Simulation summary

compound  space group  case  theory  remark  E_f [eV/atom]  measured
AuBa₂P  R3m  -  N12  -  -0.71  -
Zn₂Ag₂Ca₃P₄  P3̄m1  -  vdW-DF-cx  doubtful: it includes the strain energy of another functional's geometry  -0.75  -
MoVTi₃N₅  R3m  -  r2SCAN  -  -1.48  -
CIN  R3m  -  RPA@r2SCAN  -  0.48  formation enthalpy 0.5693 eV/atom (solid-phase standard enthalpy of formation)
Mg2SnSiN4  Ama2  -  PBEsol+D3(BJ)  doubtful: it includes the strain energy of another functional's geometry  -0.98  -
SbS₂  C2/m  relaxed from C2  LDA  doubtful: it includes the strain energy of another functional's geometry  -0.32  -
SnS (tin(II) sulfide)  P6₃/mmc  -  r2SCAN  -  -0.32  SnS (Pnma): formation enthalpy -100.4 kJ/mol, or -0.5203 eV/atom (298 K, marked uncertain)
Ce2HfN2S2  I4/mmm  -  rMS-RPBEl  doubtful: it includes the strain energy of another functional's geometry  -1.69  -
BaHgBi  P63/mmc  -  PBEsol  -  -0.65  -
CsCl-type iron monoaluminide  -  -  RPA@PBEsol  doubtful: it includes the strain energy of another functional's geometry  -0.25  formation enthalpy -50 kJ/mol (B2)
W₅Ta₂Nb  Pm  -  r2SCAN+SOC  doubtful: it includes the strain energy of another functional's geometry  -0.06  -
FeCr₂  P3̄m1  -  AM05  doubtful: it includes the strain energy of another functional's geometry  0.09  -
CoTiO₃ (cobalt metatitanate)  Pnma  -  r2SCAN  -  -2.44  CoTiO3 (trigonal, R-3): formation enthalpy -2.503 eV/atom (298 K)
Sn2ZrSe5Te  P3m1  -  HSE06  doubtful: it includes the strain energy of another functional's geometry  -0.71  -
Ni₄Pd₂Pt  R3m  FM  PBEsol  -  0.05  -
CaGdIrPt  Amm2  -  r2SCAN  -  -0.80  -
Pt₇Hf  Fm3̄m  -  r2SCAN+rVV10  doubtful: it includes the strain energy of another functional's geometry  -0.55  -
NiFe₂  Immm  -  MACE-MPA-0 (machine-learned potential)  -  0.04  -
NiRu₄Nb₃  I4/mmm  -  r2SCAN  doubtful: it includes the strain energy of another functional's geometry  -0.23  -
Pt₄NbSe₁₀  C2/m  -  MACE-MPA-0 (machine-learned potential)  doubtful: it includes the strain energy of another functional's geometry  -0.43  -
ZrHg₃Se₂Br₆  P2₁/c  -  PBEsol  -  -0.90  -
Nb6NiAg  Pm-3  -  SevenNet-l3i5 (machine-learned potential)  -  0.08  -
C₅H₃Cl₂HgI₂N  C2/c  -  MACE-MPA-0+D3(BJ) (machine-learned potential)  -  -0.21  -
Au₃Lu₂Y  P4/mmm  -  PBEsol  -  -0.87  -